DFT results

Formula, Space group, Functional, Volume [Å³/atom], expt.
YNiC2, "Amm2, #38", r2SCANh, 12.1, -
PdCrO2, R-3m, r2SCAN+rVV10, 11.0, -
C15 YFe2, Fd-3m, r2SCAN+rVV10, 16.4, -
LuFe2O4, "R-3m, #166", DFT-r2SCAN, 12.1, volume 12.34 Å³/atom (diffraction)
cyanospinel K2Hg(CN)4, -, B3LYP, 25.3, volume 23.61 Å³/atom (diffraction)
wurtz-kesterite Li2ZnSnSe4, -, DFT-HSE06, 24.9, "volume 24.45 Å³/atom (296 K, diffraction)"
ZrAu2, I4/mmm, BEEF-vdW, 19.5, -
In4(P2S6)3, "P21/c, #14", vdW-DF2, 25.1, volume 22.39 Å³/atom (diffraction)